r2SCAN+rVV10 gives MoTe<sub>2</sub> (space group P-6m2) a volume of 28 Å^3/atom. In experiments on MoTe2 (P63/mmc), the volume is 24.96 Å³/atom (diffraction). PBEsol gives VMo2 (space group P21/m) a volume of 15 Å^3/atom. rev-vdW-DF2 gives Sn<sub>4</sub>SeS<sub>3</sub> (space group P1) a volume of 25 Å^3/atom. r2SCAN+D3(BJ) predicts that InAlBSb<sub>3</sub> (space group Imm2) has a volume of 27 Å^3/atom. AM05 gives Cu<sub>2</sub>SiSeTe<sub>2</sub> (space group Cmc2<sub>1</sub>) a volume of 24 Å^3/atom. MACE-MPA-0 (machine-learned potential) gives CaLaCuTe3 (space group P21/m) a volume of 32 Å^3/atom. r2SCAN gives RbInP (space group C2/m) a volume of 29 Å^3/atom. MACE-MPA-0 (machine-learned potential) gives Ti<sub>8</sub>Co<sub>6</sub>PdPt (space group P2/m) a volume of 14 Å^3/atom. r2SCAN gives InGa<sub>5</sub>Bi<sub>6</sub> (space group C2/m) a volume of 27 Å^3/atom. r2SCAN+D3(BJ) predicts that Ba<sub>3</sub>SiO<sub>5</sub> (space group P-43m) has a volume of 18 Å^3/atom. Measurements on Ba3SiO5 (I4/mcm) find a volume of 16.62 Å³/atom (diffraction). r2SCAN gives FeCoGaSi (space group F-43m) a volume of 11 Å^3/atom. r2SCAN predicts that InSbSe<sub>2</sub> (space group R-3m) has a volume of 27 Å^3/atom. PBEsol predicts that CoCu<sub>7</sub>Pd (space group Imm2) has a volume of 12 Å^3/atom. MACE-MPA-0 (machine-learned potential) gives MgHgS<sub>2</sub> (space group Cm) a volume of 25 Å^3/atom. MACE-MPA-0 (machine-learned potential) predicts that Ni4CuAg (space group P-1) has a volume of 12 Å^3/atom. r2SCAN gives Rb<sub>4</sub>KH<sub>5</sub> (space group R-3m) a volume of 26 Å^3/atom. PBEsol gives Nb4W5Mo (space group P4/mmm) a volume of 16 Å^3/atom. PET-OMat-S (machine-learned potential) predicts that Pt<sub>2</sub>Te<sub>3</sub> (space group C2/m) has a volume of 25 Å^3/atom. As measured, Pt2Te3 (R-3m) has a volume of 23.54 Å³/atom (diffraction). PBEsol predicts that MgBe2Zn2S5 (space group R3m) has a volume of 18 Å^3/atom. SevenNet-0 (machine-learned potential) predicts that GaNbO4 (space group P2/c) has a volume of 11 Å^3/atom. Measurements on GaNbO4 (C2) find a volume of 12.59 Å³/atom (diffraction). PET-OMat-S (machine-learned potential) predicts that Ca<sub>2</sub>Ir<sub>2</sub>Ni (space group Immm) has a volume of 20 Å^3/atom. PBEsol predicts that Ba<sub>4</sub>V<sub>2</sub>Se<sub>5</sub>S<sub>3</sub> (space group P1) has a volume of 28 Å^3/atom. PET-OMat-S (machine-learned potential) predicts that Cd6MgMnS4Se4 (space group P2/m) has a volume of 21 Å^3/atom. HSE06+D3 predicts that MgAsSe3 (space group R-3) has a volume of 25 Å^3/atom. PET-MAD-S 1.6 (machine-learned potential) predicts that TlAuI<sub>6</sub> (space group C2/m) has a volume of 41 Å^3/atom. r2SCAN gives CdZn4O5 (space group I-4) a volume of 13 Å^3/atom. SevenNet-l3i5+D3(BJ) (machine-learned potential) gives YGaAlN3 (space group Imm2) a volume of 13 Å^3/atom. EAM (force field) predicts that WFePt2 (space group I4/mmm) has a volume of 15 Å^3/atom. r2SCAN+SOC gives LaPtGe<sub>2</sub> (space group Cmcm) a volume of 21 Å^3/atom. r2SCAN+D3(BJ) gives As<sub>9</sub>Se<sub>4</sub>S<sub>2</sub> (space group P-1) (remark: doubtful: the cells may differ in a second way, such as a distortion that only some of them made, so their differences needn't come from the stated change) a volume of 22 Å^3/atom. MEAM (force field) predicts that TiNi<sub>8</sub> (space group I4/mmm) has a volume of 11 Å^3/atom. r2SCAN gives NbPdSi (space group P-62m) a volume of 15 Å^3/atom.